Computed values

At the PBEsol level, Zn7CaO12 (space group Im-3, cubic) shows a volume of 10.2 A^3/atom. According to MS0, Al3Nb5C (space group P63/mcm, hexagonal) (remark: doubtful: it includes the strain energy of another functional's geometry) has a formation energy per atom of -0.39 eV per atom. According to WC, GaAlZr6P (space group P-6, hexagonal) has an average DOS within approximately ±0.2 eV of the Fermi level of 1.008 states/eV per atom. At the PET-OMat-S (machine-learned potential) level, Al3ZnCo4 (space group P4/mmm, tetragonal) shows a Voigt–Reuss–Hill shear modulus of 104.3 GPa, a VRH Young's modulus of 260.2 GPa, a C11 of 266.7 GPa, a C12 of 125.5 GPa, a C13 of 124.8 GPa and a C33 of 264.2 GPa. At the r²SCAN level, CuIn2O4 (space group I4/mmm, tetragonal) shows an average DOS within approximately ±0.2 eV of the Fermi level of 0.100 states/eV per atom. According to TASK, ordered Ga0.5In0.5P0.5As0.5 (space group Pmm2, orthorhombic) (P = 1 GPa) has a calculated energy band gap of 1.44 eV. According to BEEF-vdW, Ni3PdCo3Fe7 (space group P4mm, tetragonal) has a magnetic moment per atom of 1.83 Bohr magnetons per atom. At the PBEsol level, Cr3TaS8 (space group R-3m, rhombohedral) (all spins aligned parallel) shows a magnetic moment per atom of 0.57 Bohr magnetons per atom. At the r²SCAN level, Sn6SSe3Te2 (space group P3m1, trigonal) shows a formation energy per atom of -0.35 eV per atom. According to rVV10, C16H22Br6F2N2Sn (space group P-1, triclinic) has a volume of 12.1 A^3/atom. Measurements on it find a volume of 12.91 Å³/atom (296 K, diffraction). At the PBEsol level, HgSn3Pb2Te6 (space group C2/m, monoclinic) (uniaxial ε_[010] = -2.4%, ε_⊥ = 0) (remark: doubtful) shows a strain-induced change in total energy of 5.063 meV/atom. At the r²SCAN level, Ti4N5 (space group I4/m, tetragonal) ([110]–[001] shear strain: +1.8%) shows an average nearest-neighbor distance of 2.042 Å, a minimum first-shell distance around N of 2.041 Å and a longest N–neighbour distance in the first coordination sphere of 2.205 Å. At the HSE06 level, CdZn2O3 (space group Cmc21, orthorhombic) shows a minimum optical phonon frequency ω_min at the Γ point (imaginary modes negative) of 79.63 cm⁻¹. According to PBEsol, AuBaP (space group I-4m2, tetragonal) has a crystallographic density D_x of 8.164 g/cm3, an average nearest-neighbor distance of 2.736 Å, a lattice parameter a of 4.452 Å, a unit-cell edge length c of 15.00 Å and a mean Ba-site bond distance (CN = 12) of 3.374 Å. According to r²SCAN, MgGa2O4 (magnesium gallium oxide) (space group Pnma, orthorhombic) has a volume of 9.5 A^3/atom. According to MACE-MPA-0 (machine-learned potential), CoMn5 (space group P-62m, hexagonal) has a volume of 10.7 A^3/atom.